Calculated properties

compound & symmetry & case & theory & result & measured \\
\hline
merenskyite (palladium ditelluride) & - & +1.6% biaxial strain in the (0001) plane & DFT (PBEsol) & lowest optical phonon at the zone centre (negative if imaginary) 69.07 cm⁻¹; resistivity from phonons at 300 K (in the basal plane) 17.66 μΩ cm; resistivity from phonons at 300 K (along c) 22.21 μΩ cm; electron-phonon coupling constant λ 0.517; electrons' mean free path at 300 K 7.740 nm & unstrained PdTe2 (CdI2 type, P-3m1): resistivity = 60 μΩ cm (ceramic, 300 K, electrical resistivity); unstrained PdTe2 (P-3m1): electron–phonon coupling constant = 0.59 (polycrystal, by McMillan's formula, McMillan formula with mu* = 0.13); unstrained PdTe2 (hexagonal layered P-3m1): resistivity = 24 μΩ cm (single crystal, in the basal plane, 300 K, four-probe electrical resistivity) \\
ScInAlN3 & #156 & +2% uniaxial strain along [0001] & PET-OMat-S (machine-learned potential) & lowest optical phonon at the zone centre (negative if imaginary) 114.9 cm⁻¹ & - \\